Na2 O4 Ti1 Zn1 (P21) by r2SCAN → volume 13.8 Å³ per atom
Co11 La3 Si4 (P-62m) by PBE → volume 14.5 Å³ per atom
Ag15 Mn2 O3 (Cm) by r2SCAN → volume 15.7 Å³ per atom
Li1 P2 Rb1 Si1 (P4222) by r2SCAN+rVV10 → volume 22.6 Å³ per atom
Cd1 O4 S1 (R-3) by r2SCAN+rVV10 → volume 12.4 Å³ per atom [experimental value: Cd1 O4 S1 (Pmn21): volume = 12.12 Å³/atom (diffraction)]
Ag3 Cs4 F8 (I4/mmm) by PBE → volume 25.2 Å³ per atom
K1 Ni1 O6 Sn2 (C2/m) by r2SCAN → volume 15.9 Å³ per atom
Al1 Mg1 Y1 (P-62m) by PBE → volume 23.8 Å³ per atom